When a sheet of MnBiSbS4 is calculated with DFT-PBEsol (remark: doubtful), the electron affinity χ is 4.65 eV.
When NaLaSn₂O₆ (I4̄2m, #121) (biaxially strained by +2% in the (110) plane) is calculated with MACE-MPA-0 (machine-learned potential), the total energy per atom referenced to zero strain is 9.097 meV/atom and the average in-plane stress (σ_xx + σ_yy)/2 (tensile > 0) is 5.297 GPa.
We ran DFT-PBEsol on ordered Sn₀.₀₆₂₅Si₀.₄₃₇₅Ge₀.₅ (P4̄m2, #115) (sheared by +4.5% between the [001] and [100] axes) and found that its mean nearest-neighbour distance is 2.404 angstrom, its shortest bond length from Si to its first coordination sphere is 2.384 angstrom and its maximum first-shell bond length around silicon is 2.444 angstrom.
When TiSiO₄ (P3̄m1, #164) is calculated with PBEsol+U, the theoretical bandgap energy is 3.56 eV.
We ran DFT (LDA) on Sc2InN3 (Immm) and found that its formation energy from the elements is -1.75 eV/atom.
We ran DFT-PBE on LuAuGe (P6₃mc, #186) (uniaxial strain ∥ [0001]: +1%, transverse dimensions constant) and found that its mean nearest-neighbour distance is 2.755 angstrom, its shortest bond length from Lu to its first coordination sphere is 2.952 angstrom and its maximum first-shell bond length around lutetium is 3.621 angstrom.
When Au₂In (P6₃/mmc, #194) is calculated with DFT-PBEsol (remark: doubtful: it includes the strain energy of another functional's geometry), the formation energy from the elements is -0.11 eV/atom.
We ran DFT-PBEsol on PbSiGe₂ (R3m, #160) (ε_[11̄00] = -2%, uniaxial) and found that its mean density of states in a window of roughly ±0.2 eV centred on E_F is 0.153 states/eV per atom, its mean Fermi velocity ⟨v_F⟩ is 6.204 10⁵ m/s, its total energy per atom referenced to zero strain is 2.483 meV/atom and its uniaxial stress (tension positive) is -1.432 GPa.
We ran HSE06@PBE on LuNbO4 (P2/c) (-0.75% biaxial strain in the (001) plane) and found that its theoretical bandgap energy is 5.50 eV.
We ran MACE-MPA-0 (machine-learned potential) on Ge₃SSeTe (P3m1, #156) and found that its cell volume per atom is 24.2 Å3/atom.
When GaSe (P-6m2) is calculated with DFT (LDA), the formation energy from the elements is -0.57 eV/atom. Measurements on it find a formation enthalpy of -0.824 eV/atom (298 K).
When FeNiB₂ (Pmc2₁, #26) (uniaxial strain ∥ [010]: +1.6%, transverse dimensions constant) is calculated with DFT-PBEsol (remark: doubtful), the mean density of states in a window of roughly ±0.2 eV centred on E_F is 0.239 states/eV per atom.
We ran MACE-MPA-0 (machine-learned potential) on NaCuGaS₃ (Imm2, #44) and found that its cell volume per atom is 19.1 Å3/atom.
When TiNbCN (P6̄m2, #187) is calculated with PET-MAD-S 1.6 (machine-learned potential), the cell volume per atom is 12.3 Å3/atom.
When MoWS4 (P-6m2) (+1% biaxial strain in the (0001) plane, other dimensions held) is calculated with PET-OMat-S+D3(BJ) (machine-learned potential) (remark: without LO-TO splitting), the maximum zone-center phonon frequency (no LO-TO splitting) is 457 cm-1.
When GaAlAs2 (Cm) (-0.75% uniaxial strain along [100]) is calculated with DFT-PBEsol, the cell volume per atom is 22.9 Å3/atom.
When SnCd₆SeTe₆ (Cm, #8) is calculated with DFT-PBE, the cell volume per atom is 29.2 Å3/atom.
When Li2GeMoO6 (R-3) (at 8 GPa) is calculated with PET-OMAD-S (machine-learned potential), the cell volume per atom is 9.1 Å3/atom.
When NaTlTe2 (I-4m2) is calculated with DFT-PBEsol, the theoretical bandgap energy is 0.00 eV.
We ran TPSS on HfWTi2O8 (C222) (remark: doubtful: it includes the strain energy of another functional's geometry) and found that its formation energy from the elements is -2.79 eV/atom.
When LuY₂O₄Cl (P4/mmm, #123) is calculated with SevenNet-0 (machine-learned potential) (remark: without LO-TO splitting), the maximum zone-center phonon frequency (no LO-TO splitting) is 556 cm-1.
We ran spline MEAM (force field) on R8 Si (R-3) (remark: doubtful: this method may have relaxed the cell to another structure than the given one) and found that its ΔE relative to the 2H diamond structure is 151.9 meV/atom.
When rhombohedral KNbO₃ is calculated with PET-OMAD-S (machine-learned potential) (remark: without LO-TO splitting), the maximum zone-center phonon frequency (no LO-TO splitting) is 555 cm-1. Experiment gives KNbO3 (R3m) a highest zone-centre phonon of 600 cm⁻¹ (A1(TO) frequency).
When Co₃Ir₂Si₁₀ (C2/m, #12) is calculated with MACE-MPA-0 (machine-learned potential), the arithmetic mean of the Voigt and Reuss shear moduli is 43.58 GPa, the VRH-averaged elastic modulus E is 120.9 GPa, the Poisson's ratio from the Hill-averaged bulk and shear moduli is 0.387, the v_L (polycrystal) is 5.954 km s⁻¹, the polycrystalline transverse sound velocity is 2.559 km s⁻¹ and the Debye temperature derived from elastic moduli is 357.1 K.